DFT results

DFT-PBEsol predicts that a neutral v(O) center in tungsten trioxide (Pm-3m) (32-atom supercell, W-rich conditions) (remark: doubtful) has a defect formation energy of 0.61 eV.
MACE-MPA-0 (machine-learned potential) predicts that Si5C3Ge2 (I-4m2) (remark: doubtful: it relaxed to a cell whose proportions differ from the given one's by over 8%) has an elastic constant C44 of 60.37 GPa, a νH of 0.314 and a HV (empirical estimate) of 8.446 GPa.
r²SCAN+D3(BJ)-ATM predicts that a neutral v(O) center (site 5 of 6) in SnSiGeO6 (P1) (27-atom supercell) has a theoretical largest eigenvalue gap in the neighborhood of the Fermi level of 3.462 eV and a theoretical gap between the highest occupied and lowest unoccupied levels of 3.462 eV.
DFT-PBE gives α-zirconium (11-20) (P63/mmc) (8.1 Å thick layer) a surface formation energy of 1.65 J m⁻². When Zr (α (hcp), P63/mmc) is measured, the mean surface energy is 1.9 J/m².
DFT-PBEsol gives ordered Cd0.5Zn0.5O (11-20) (P3m1) (6.8 Å thick layer) an E_vac − E_CBM of 4.94 eV.
DFT-PBE gives matlockite-type BaFI (100) (4.6 Å thick layer) a surface formation energy of 0.21 J m⁻².
SevenNet-l3i5 (machine-learned potential) predicts that FeNi2 (I4/mmm) (remark: without LO-TO splitting) has a highest phonon wavenumber at q = 0 (without LO–TO splitting) of 302 cm⁻¹.
HSE06@PBE gives wurtzite aluminum phosphide a theoretical Eg of 2.69 eV. As measured, AlP (zincblende, F-43m) has a band gap of 2.43 eV (300 K, indirect).
DFT-HSE06 gives YSc4N5 (C2/m) a theoretical lowest direct band-gap energy E_dir of 1.880 eV.
DFT-HSE06 predicts that silicon diphosphide (Pbam) has a theoretical largest eigenvalue gap in the neighborhood of the Fermi level of 1.278 eV and a theoretical gap between the highest occupied and lowest unoccupied levels of 1.278 eV. Experimentally, it has an optical gap of 1.89 eV (300 K, optical absorption).
DFT-PBE predicts that a neutral N vacancy (next to 3 Al and 1 Ga) in GaAlN2 (P3m1) (36-atom cell) has an avg. 1NN radial relaxation around the defect (+ outward, − inward) of -0.014 Å and a largest host-atom relaxation distance of 0.071 Å.
DFT (LDA) gives a sheet of NbW3Te3SSe4 (remark: doubtful) a work function of 5.24 eV.
DFT-r2SCAN predicts that ordered TiGe0.5Si1.5 (100) (C2) (6.4 Å thick layer) has a surface formation energy of 1.84 J m⁻².
DFT-PBEsol gives CdGeZn2Sn2O8 (C2/m) an average volume per atom of 12.8 Å³ per atom.
rSCAN gives a Sb(Se) center in manganese selenide (R-3m) (1-in-14 replacement) a theoretical largest eigenvalue gap in the neighborhood of the Fermi level of 0.941 eV and a theoretical gap between the highest occupied and lowest unoccupied levels of 0.000 eV. Experimentally, undoped MnSe (NaCl type, Fm-3m) has a band gap of 2.5 eV.
DFT-r2SCAN gives Li2RhPtGa4 (10-10) (R-3m) (3.8 Å thick layer) an average DOS within approximately ±0.2 eV of the Fermi level of 0.476 states/eV per atom.
DFT-PBEsol predicts that the (100) surface of NbCrC (P4/nmm) (4.6 Å film) (remark: doubtful) has a work function of 4.04 eV.
DFT-PBE predicts that CsTlClI (P4mm) has an a-axis lattice constant of 4.973 Å and a lattice constant c of 7.797 Å.
DFT (LDA) predicts that a freestanding sheet of CdGeI4 (Pm) (2-layer stack) has an ionization energy of 6.07 eV.
SevenNet-0 (machine-learned potential) gives W3Fe3Ge2 (Pmmm) (remark: doubtful: it relaxed to a cell whose proportions differ from the given one's by over 8%) a K0 of 220 GPa.
DFT (LDA) gives orthorhombic perovskite scandium aluminate (001) (7.5 Å thick layer) an ionization energy of 6.76 eV.
DFT-PBE gives Li4CdP2 (R-3m) an a-axis lattice constant of 4.370 Å, a lattice constant c of 24.37 Å, a ρ of 2.499 g/cc, a mean nearest-neighbour (NN) spacing of 2.494 Å and a minimum interatomic distance of 2.417 Å.
DFT-PBEsol gives a C(As) center in a sheet of boron arsenide (1-in-16 replacement) (remark: doubtful) a total spin moment per cell of 0.932 μ_B.
rev-vdW-DF2 predicts that W2MoS4Se2 (Cm) has a CBM effective mass of 0.57 m0.
DFT (LDA) gives the (0001) surface of Mn3Ga (P63/mmc) (6.1 Å film) a mean nearest-neighbour (NN) spacing of 2.356 Å, a film thickness (nucleus to nucleus) of 4.658 Å and a minimum interatomic distance of 2.285 Å.
DFT (LDA) gives a freestanding sheet of ordered In0.75Ga0.25Se (Cm) (2-layer stack) a theoretical lowest direct band-gap energy E_dir of 0.945 eV.
DFT-PBE predicts that the (11-20) surface of wurtzite InAs (P63mc) (8.7 Å film) has a surface formation energy of 0.39 J m⁻². As measured, InAs (F-43m) has a surface energy of 0.43 J/m² (single crystal, (110) face, indentation).
vdW-DF-C09 gives TaNbO5 (010) (Cm) (5.8 Å thick layer) an E_vac − E_CBM of 3.74 eV.
rev-vdW-DF2 predicts that NbWSe4 (Cm) has an E_form of -0.71 eV atom⁻¹.
DFT-PBEsol predicts that CuCNSe (R3m) has an a-axis lattice constant of 3.990 Å and a lattice constant c of 16.73 Å.
DFT-HSE06 gives Li4CuAg3S4 (I-42m) a theoretical Eg of 1.38 eV.
DFT (LDA) predicts that the (11-20) surface of Hg2AsI (R3m) (9.0 Å film) has an ionization energy of 5.41 eV.